DFT results

At the AM05 level, monoclinic GeSi2 in No. 12 shows a calculated lowest direct bandgap of 0.489 eV.
At the PBE0@PBE level, trigonal ordered MoSSe0.5Te0.5 in No. 156 (-1% axial strain in the [0001] direction) shows a calculated lowest direct bandgap of 1.772 eV.
At the GFN1-xTB (tight binding) level, hexagonal silicon carbide (SiC) in No. 186 (-0.5% (0001) biaxial strain) shows a calculated lowest direct bandgap of 3.015 eV. Experimentally, unstrained SiC (cubic, F-43m) has a smallest direct gap of 6.0 eV (300 K).
At the PBE0@PBE level, rhombohedral ordered LiTa0.5Nb0.5O3 in No. 146 shows a calculated lowest direct bandgap of 6.189 eV.
At the GW (G₀W₀@PBE) level, hexagonal ordered InGa0.5Al0.5O3 in No. 187 (+2% (0001) biaxial strain) shows a calculated lowest direct bandgap of 3.146 eV.
According to mBJ, monoclinic cadmium metastannate (CdSnO3) in No. 12 has a calculated lowest direct bandgap of 2.606 eV. In the lab, CdSnO3 (Pnma) shows a band gap of 3.0 eV (powder).
At the HSE06@PBE level, orthorhombic ordered Mg0.5Zn0.5O in No. 31 (under biaxial strain of +2% in the (001) plane, other dimensions fixed) shows a calculated lowest direct bandgap of 3.542 eV. In the lab, Mg0.5Zn0.5O (alloy, P63mc) shows a band gap of 4.5 eV (film).
According to PBE0, tetragonal Cd2PbSSe2 in No. 119 (lattice fixed to that of Cd2HgSSe2) has a calculated lowest direct bandgap of 2.373 eV.
At the DFT (LDA) level, trigonal ordered MoS0.5Se1.5 in No. 156 shows a calculated lowest direct bandgap of 1.181 eV.
At the GW (G₀W₀@PBE) level, tetragonal ordered Sn0.5Si0.5C in No. 115 (+2.4% (001) biaxial strain) shows a calculated lowest direct bandgap of 2.499 eV.
At the PBE+D3(BJ) level, trigonal MgCdZnO3 (magnesium cadmium zinc oxide) in No. 156 (+1% (11-20) biaxial strain) shows a calculated lowest direct bandgap of 1.045 eV.
At the HSE06@PBE level, trigonal ordered In0.5Al0.5N in No. 156 shows a calculated lowest direct bandgap of 2.058 eV. Experiment gives In0.5Al0.5N (alloy, wurtzite, P63mc) an optical gap of 2.56 eV (film, sputtered on sapphire, degenerate n-type 10^20-10^21 cm-3, Burstein-Moss shifted).